At the PBEsol+SOC level, Au3Pd in P63/mmc shows a DOS within ~0.2 eV of EF of 0.343 states/eV per atom.

At the GGA-PBEsol level, Zn2Sb2O7 in C2/m shows a direction-averaged hole mass mh (harmonic mean) of 2.674 mₑ, an isotropic shear modulus μ (Hill approximation) of 25.85 GPa, an E_VRH of 69.59 GPa, a largest normal-mode wavenumber at the simulation cell's Brillouin-zone center of 893.1 cm-1, a Poisson's ratio νH in the Hill approximation of 0.346 and an aggregate compressional wave velocity VP of 4.634 km/s.

According to HLE16, HfRuI6 in P-31m (remark: doubtful) has a direction-averaged hole mass mh (harmonic mean) of 7.621 mₑ.

According to GGA-PBEsol, HfSn2GeO8 in Imm2 has a ΔEf of -2.13 eV/atom.

At the r²SCAN level, Mn3Si in P63/mmc (remark: not the ground state) shows a magnetization M of 2.40 μ_B/atom.

At the r²SCAN level, Sc4GeO8 in C2/m shows an effective mass of electrons of 0.95 mₑ.

According to r²SCAN, rock-salt CaO in Fm-3m (remark: without LO-TO splitting) has a highest Γ-point phonon frequency of 284 cm-1. Measurements on it find a highest zone-centre phonon of 295 cm⁻¹ (infrared dielectric response).

According to GGA-PBEsol, La2Rh3Pt in R-3m has a ΔEf of -0.79 eV/atom.

At the GGA-PBEsol level, CdF2 in P42/mnm shows an atomic volume of 15.2 Å³/atom. In experiments on CdF2 (Fm-3m), the volume is 13.03 Å³/atom (diffraction).

At the HSE level, Sr2TiAlO6 in Fm-3m shows a lowest q = 0 optical phonon frequency ν_opt (minus sign if imaginary) of 150.7 cm-1.

At the GGA-PBEsol level, GaAl5PAs5 in P3m1 shows a lowest q = 0 optical phonon frequency ν_opt (minus sign if imaginary) of 41.48 cm-1.

At the PET-OMAD-S+D3(BJ) (machine-learned potential) level, AgIn3Sb2Te2 in P-4m2 (+3% biaxial strain in the (001) plane) shows a lowest q = 0 optical phonon frequency ν_opt (minus sign if imaginary) of 28.38 cm-1.

According to HSE06+D3, 4H-SnS2 in P63mc (+2.25% shear strain between [1-100] and [11-20]) has a lowest q = 0 optical phonon frequency ν_opt (minus sign if imaginary) of 19.05 cm-1.

At the r²SCAN level, HfZr4TaN6 in P3m1 shows a phonon resistivity ρph perpendicular to c at T = 300 K of 76.14 μΩ·cm, a phonon contribution to the c-axis resistivity at 300 K of 21.38 μΩ·cm, an electron-phonon interaction constant lambda of 0.627 and a conduction-electron mean free path at 300 K of 4.778 nm.

According to r²SCAN, CoNi2Ga in P4/mmm (remark: without LO-TO splitting) has a highest Γ-point phonon frequency of 281 cm-1.

At the r²SCAN level, CsRb2MgBr5 in Immm (+1.5% (100) biaxial strain) shows an ε(0) of 7.0.

At the DFT-LDA level, SrGa2Se2Te2 in Cccm shows a direction-averaged hole mass mh (harmonic mean) of 0.561 mₑ.

According to r²SCAN0, CsNO3 in R32 has a calculated VBM–CBM gap of 6.25 eV.

According to r²SCAN+rVV10, SiBiSe3 in P-31m has a calculated lowest direct bandgap of 1.060 eV.

At the GGA-PBEsol level, Ti4Ga2CN in P-3m1 (remark: without LO-TO splitting) shows a highest Γ-point phonon frequency of 674 cm-1.

At the GGA-PBEsol level, MgLaCoAl2 in P4/mmm shows an elastic stiffness c33 of 188.8 GPa, an elastic stiffness c44 of 38.30 GPa, a Poisson's ratio νH in the Hill approximation of 0.212, an aggregate compressional wave velocity VP of 5.756 km/s, a transverse sound velocity vt of the polycrystalline aggregate of 3.482 km/s and a Debye temperature ΘD from the average sound velocity of 424.9 K.

At the HSE level, chalcopyrite BeSiAs2 shows a calculated lowest direct bandgap of 1.697 eV.

At the HSE level, Pb4Ir2Pt2C3N in Fmmm shows an atomic volume of 19.0 Å³/atom.

At the SCAN level, Ba4H4At3I in I4mm shows a ΔEf of -1.45 eV/atom.